With DFT-PBEsol, we obtain for Ca2RuZn3 (R-3m) an in-plane ρλ product of 22.24 10⁻¹⁶ Ω m², a ρλ along the c-axis of 16.75 10⁻¹⁶ Ω m², a polycrystalline Poisson's ratio ν (Hill average) of 0.305, a polycrystalline longitudinal sound velocity of 4.658 km s⁻¹, a polycrystalline shear wave velocity of 2.465 km s⁻¹ and a Θ_D (elastic) of 312.3 K.
Calculations on HgO (R3m) with BEEF-vdW (remark: doubtful: it relaxed to a cell whose proportions differ from the given one's by over 8%) yield a density of states within about 0.2 eV of the Fermi energy of 0.115 states/eV per atom.
With DSH, we obtain for SnMgN2 (I-42d) (-1% axial strain in the [100] direction) a calculated E_g of 2.4 eV. In experiments on unstrained SnMgN2 (alloy, Fm-3m), the band gap is 2.3 eV.
Calculations on Pt2Y2La2O (I4/mmm) with DFT-PBEsol (remark: doubtful: the average over energy may be far from the value at the Fermi level itself, and can even change the other way) yield a density of states within about 0.2 eV of the Fermi energy of 0.745 states/eV per atom.
Calculations on MoLa6O12 (R-3) (P = 8 GPa) with DFT (LDA) yield a calculated E_g of 2.4 eV.
Calculations on Ga2AlN3 (I-4m2) (at 10 GPa) with DFT-PBEsol yield a volume per atom of 11 Å³/atom.
With DFT-PBEsol, we obtain for AlCoRuMn (F-43m) a lowest zone-center optical phonon frequency (negative if imaginary) of 208.7 cm^-1.
With DFT-PBEsol, we obtain for ZnPt2Rh (Cmmm) (biaxial ε_∥ = -3%, (001) plane) a lowest zone-center optical phonon frequency (negative if imaginary) of 75.03 cm^-1.